DFT results

Compound, Symmetry, System, Functional, Remark, Computed minimum direct band gap [eV], lab value
InTe, P-6m2, -, HSE06@PBE, -, 0.720, "InTe (tetragonal TlSe-type, I4/mcm): band gap 0.4 eV (77 K, scanning tunnelling spectroscopy)"
Mg5ZnO6, Cmmm, P = 5 GPa, GGA-PBEsol, -, 4.057, -
wurtzite SnC, P63mc, -, r²SCAN, -, 1.046, -
CaZn2S2Se, Imm2, -, HSE06@PBE, -, 2.881, -
MgZn7O8, Pm, -, PBEsol+D3(BJ), -, 0.889, -
CsAuCuI3, Ama2, -, HSE06+D3(BJ), -, 2.208, -
marcasite-type FeSe2, Pnnm, +2.4% uniaxial strain along [010], LDA, doubtful, 0.806, -
BaPbZr2O6, Pmm2, +3% biaxial strain in the (100) plane, HSE06, -, 4.857, -